Simulation summary

Q: What does r2SCAN give for orthorhombic YCo5P3 (Pnma) (remark: the magnetic order is undecided)?
A: The site magnetic moment (max.) is 1.42 Bohr magnetons, the J_s is 0.00 T, the unsigned degree of spin polarisation at E_F is 0.0 % and the ferromagnetic stabilization energy relative to the lowest competing magnetic order is -7 meV per magnetic atom.

Task: estimate the r2SCAN result for trigonal KZnGaAs2 (P3m1).
Answer: elastic shear modulus 27 GPa and Young modulus 67 GPa

Task: estimate the Slack's formula on r²SCAN+rVV10's elastic constants result for rhombohedral TlCoMn3O8 (R-3m).
Answer: lattice thermal conductivity at 300 K from the Slack model 1.4 W/mK

Q: What does r2SCAN give for rhombohedral NaMnF3 (sodium trifluoromanganate) (R3)?
A: The density is 3.41 g/cm3, the E_hull (compound itself excluded from the hull) is 29 meV per atom and the E_coh is 4.29 eV per atom.
As measured, NaMnF3 (Pnma) has a density of 3.492 g/cm³ (X-ray density).

Q: What does r2SCAN give for monoclinic ZnNi(CN)2 (C2/c)?
A: The magnetic moment is 0.00 μB/atom.

Q: What does HSE06 give for orthorhombic TiSnF8 (Pmn21)?
A: The theoretical band gap is 5.90 eV.

Task: estimate the r²SCANh result for monoclinic LuHfTaO6 (Cm).
Answer: cell volume per atom 11.5 A^3/atom

Q: What does HSE06 give for hexagonal NaTaO2 (P63/mmc)?
A: The theoretical band gap is 2.35 eV.

Task: estimate the HSE06 result for KNaThF6 (P-3).
Answer: theoretical minimum direct band gap 9.32 eV

Q: What does r2SCAN give for monoclinic NaPt3SbTe5 (Cm)?
A: The density is 7.45 g/cm3, the E_hull (compound itself excluded from the hull) is 66 meV per atom and the E_coh is 3.68 eV per atom.

Task: estimate the PBE result for orthorhombic LiAlSe2 (lithium aluminum diselenide) (Pna21).
Answer: cell volume per atom 23.8 A^3/atom

Task: estimate the r2SCAN result for cubic Sr3LaCd4 (Im-3m).
Answer: cell volume per atom 32.0 A^3/atom

Q: What does r2SCAN give for tetragonal EuPtGe3 (I4mm)?
A: The magnetic moment is 0.00 μB/atom.
When it is measured, the saturation moment per atom is 1.3 μB (BaNiSn3-type tetragonal, single crystal, in a saturating field, 1.85 K, magnetisation).

Task: estimate the r2SCAN result for La4Mg3FeNi16 (P-43m).
Answer: cell volume per atom 14.6 A^3/atom

Q: What does r²SCAN+rVV10 give for Y(OH)3 (R3c)?
A: The density is 3.16 g/cm3 and the E_coh is 4.91 eV per atom.
Measurements on Y(OH)3 (P63/m) find a density of 3.9 g/cm³.

Task: estimate the r²SCAN+U result for KNiRuO4 (Pm).
Answer: cell volume per atom 13.9 A^3/atom

Task: estimate the HSE06 result for monoclinic MgMoO3(SeO3) (P21).
Answer: theoretical minimum direct band gap 4.67 eV

Task: estimate the r2SCAN result for hexagonal PdCuSn (P63/mmc).
Answer: magnetic moment 0.00 μB/atom

Q: What does r2SCAN give for rhombohedral NbSi2N4 (R3m)?
A: The formation enthalpy is -1.15 eV per atom.

Task: estimate the r2SCAN result for tetragonal ThCuGa (I41md).
Answer: elastic shear modulus 23 GPa and Young modulus 65 GPa

Q: What does PBE give for CuAl2-type chromium diantimonide?
A: The formation enthalpy is 0.15 eV per atom.

Q: What does DD-r²SCANH with spin-orbit coupling give for hexagonal BaHg2F6 (P-6)?
A: The DD-r2SCANH minimum direct gap minus fundamental gap is 0.17 eV.

Task: estimate the r²SCAN+rVV10 result for orthorhombic CdSnSBr2 (Cmcm).
Answer: magnetic moment 0.00 μB/atom

Task: estimate the PBE result for hexagonal Ca2NiZnP2 (P-6m2).
Answer: magnetic moment 0.00 μB/atom

Task: estimate the r²SCAN+U result for rhombohedral Cr7WO12 (R-3).
Answer: density 6.15 g/cm3 and E_hull (compound itself excluded from the hull) 42 meV per atom

Task: estimate the r2SCAN result for half-Heusler ScAuSn (F-43m).
Answer: theoretical band gap 0.23 eV

Q: What does r2SCAN give for triclinic TlPdSb2O8 (P-1)?
A: The density is 7.75 g/cm3, the E_hull (compound itself excluded from the hull) is 42 meV per atom and the E_coh is 3.95 eV per atom.

Q: What does PBEsol+DMFT at 600 K, paramagnetic give for Rb2CrBr4 (P4/mmm)?
A: The maximum root-mean-square z component of the instantaneous local moment in DMFT is 4.10 Bohr magnetons, the largest long-lived local moment along one axis in paramagnetic DMFT is 4.0 Bohr magnetons and the DMFT band gap in the paramagnetic phase is 2.1 eV.

Task: estimate the HSE06 result for LiAg2FeF6 (Fm-3m).
Answer: magnetic moment 0.00 μB/atom

Q: What does HSE06 give for PbPtCl6 (R-3m)?
A: The theoretical band gap is 2.56 eV.

Q: What does r2SCAN give for Ba3HfSn2O9 (P-3m1)?
A: The formation enthalpy is -2.87 eV per atom.

Task: estimate the HSE06 result for triclinic LiB3O5 (LBO) (P1).
Answer: cell volume per atom 8.1 A^3/atom
Measurements on LiB3O5 (Pna21) find a volume of 8.97 Å³/atom (248 K, diffraction).